Computed values

According to rev-vdW-DF2, a sheet of HfSn2S5Se [Cm] (1 layer) (remark: doubtful: it includes the strain energy of another functional's geometry) has an enthalpy of formation of -0.73 eV/atom.
According to PBE+D3(BJ), the BiPbAg2Li4 (11-20) surface [R3m] (9.4 Å thick film) (remark: doubtful: it includes the strain energy of another functional's geometry) has a surface formation energy of 0.87 J/m2.
According to rev-vdW-DF2, the hcp rhodium metal (11-20) surface (9.5 Å thick film) has a D(E) averaged from about 0.2 eV below to about 0.2 eV above EF of 1.867 states/eV per atom.
At the DFT-PBEsol level, Si3Ge3N8 [Pm] shows an a of 7.817 Å, a b lattice parameter of 2.995 Å and a lattice parameter c of 7.848 Å.
At the DFT (r2SCAN) level, neutral Ag on the Rb site (Ag_Rb) (site 1 of 2) in FeAgRb4F8 [C2/m] (28-atom supercell) (remark: not the ground state; doubtful: the moment doesn't fit the electron count, so bands are partly filled on this k-mesh) shows a theoretical energy gap between occupied and unoccupied states of 0.028 eV.
At the PBE+D3(BJ) level, the Ga3In2P5 (1 0 0) surface [Imm2] (4.0 Å thick film) shows a valence band maximum below the vacuum level of 5.59 eV.
At the DFT-PBEsol level, neutral Hf on the Ti site (Hf_Ti) in TiHfSr2O6 [I4/m] (40-atom supercell, referenced to the pure elements) (remark: doubtful) shows a ΔEf of -0.67 eV.
At the PET-OMat-S (machine-learned potential) level, the Cu2Ni3Co2 (11-20) surface [R3m] (5.0 Å thick film) shows a surface formation energy of 2.23 J/m2.
At the PBE+D3(BJ) level, TiCl4 (titanium(IV) chloride) [P2/c] shows an avg. distance from Ti to its 6 NNs of 2.372 Å.
At the DFT (LDA) level, a neutral Sn vacancy defect (Vac_Sn) in Sn2RbKO3 [R-3m] (28-atom supercell) (remark: doubtful) shows a total spin moment ms of the cell of 0.021 μ_B.
According to DFT-PBE, the TiHfN2 (10-10) surface [P-3m1] (5.3 Å thick film) has a total density of states (TDOS) at EF of 0.254 states/eV per atom.
At the DFT-PBE level, MgZnSe2 [R3m] shows an a of 4.141 Å, a lattice parameter c of 20.36 Å, a D_calc of 4.081 g/cm^3, a ⟨dNN⟩ of 2.509 Å and a smallest interatomic separation of 2.479 Å.
According to PW91, the NiCoSi2 (0 0 1) surface [P21] (13.3 Å thick film) has an E_vac − EF of 4.63 eV.
According to DFT-PBEsol, CdSeO3 (cadmium selenite) [Pnma] has a mean atomic volume of 13.5 Å^3/atom. When it is measured, the volume is 13.43 Å³/atom (298 K, diffraction).
At the hybrid DFT (HSE06) level, S replacing Br (S_Br) (site 2 of 2) in Li3Cl2Br [P3m1] (substitution level 1/8) shows a theoretical largest spacing between adjacent energy levels near the Fermi level of 4.613 eV, a theoretical energy gap between occupied and unoccupied states of 0.000 eV, a total spin moment ms of the cell of 1 μ_B and a largest local spin magnetic moment μ_spin of 0.509 μ_B.
According to r2SCAN+D3(BJ), a freestanding sheet of gamma-gallium(II) selenide (2 layers thick) has a cleavage energy of 0.26 J/m2.